crystal  space group  system  experiment  theory  remark  result
AgAl5  P4/mmm  -  -  DFT-r2SCAN  -  lattice constant a 2.860 Å; lattice constant c 11.84 Å
ordered Ta1.5Nb1.5WC2  P3m1, trigonal  B substituting for C (next to 3 Nb and 3 W), substitution level 1/16  -  DFT-PBEsol  -  substitution energy 0.22 eV
anti-Ruddlesden-Popper Na4OI2  -  -  volume 25.03 Å³/atom (diffraction)  MACE-MPA-0 (machine-learned potential)  -  volume 25.7 Å³/atom
beta-Sr2SiO4  P21/c  Ag substituting for Si, 1 in 4  -  DFT-HSE06  doubtful  calculated widest gap near the Fermi level 2.786 eV; calculated gap between filled and empty levels 1.976 eV; net spin moment of the cell 1 μB; largest spin moment on one atom 0.588 μB
Sn5Ge7  P3  P substituting for Ge (next to 1 Ge and 3 Sn), 1 in 21  -  DFT (LDA)  doubtful  substitution energy 0.09 eV
CsPdCl3  Ibam, orthorhombic  Cu substituting for Pd, substitution level 1/8  -  DFT-r2SCAN  -  net spin moment of the cell 1 μB; largest spin moment on one atom 0.559 μB
PdPt2Ge4  P2/m, monoclinic  -  -  DFT-PBEsol  -  energy of formation -0.39 eV/atom
Pt8PdAl2  C2/m, monoclinic  -  -  EAM (force field)  -  lowest optical phonon at the zone centre (negative if imaginary) 72.40 cm⁻¹
Ca4TiN4  P-1, triclinic  As substituting for N (site 2 of 4), substitution level 1/16  -  DFT-HSE06  -  calculated widest gap near the Fermi level 2.172 eV; calculated gap between filled and empty levels 2.172 eV
Sc3Ni8In  R3m  neutral Ni vacancy (site 1 of 4), 36-atom cell, from the pure elements  -  r²SCAN+rVV10  doubtful: it includes the strain energy of another functional's geometry  defect formation energy 1.63 eV
Pb3SnS2Se2  Cmmm, orthorhombic  -  -  PBE0  -  calculated widest gap near the Fermi level 0.754 eV; calculated gap between filled and empty levels 0.754 eV
NbPtGe  Pnma, orthorhombic  (0 1 0) surface, 3.9-Å-thick slab  bulk NbPtGe (Pnma): band gap 0 eV (metallic, no gap)  v2-sregTM  -  calculated band gap 0.00 eV
LaSc5Al4  P4/mmm  Y substituting for La, 1 in 4  -  optB88-vdW  -  density of states within about 0.4 eV of the Fermi level 0.708 states/eV per atom
Cu2GeSeS2  Cc, monoclinic  -  -  DFT-HSE06  -  hole mass (harmonic mean over directions) 0.332 m_e; energy of mixing from Cu2GeSe3 and Cu2GeS3 in the Cc structure 12.17 meV/atom
stibnite Sb2S3  Pnma  -  band gap 1.7 eV (orthorhombic, 300 K)  HSE06+D3(BJ)  -  calculated widest gap near the Fermi level 1.824 eV; calculated gap between filled and empty levels 1.824 eV
ZnCd5Se3S3  Pm  -  -  Stillinger-Weber (force field)  -  shear modulus (Hill average) 36.09 GPa; Young's modulus (Hill average) 90.24 GPa; highest zone-centre vibration of the computed cell 408.8 cm⁻¹; Poisson's ratio (Hill average) 0.250; longitudinal speed of sound in a polycrystal 4.548 km/s; transverse speed of sound in a polycrystal 2.625 km/s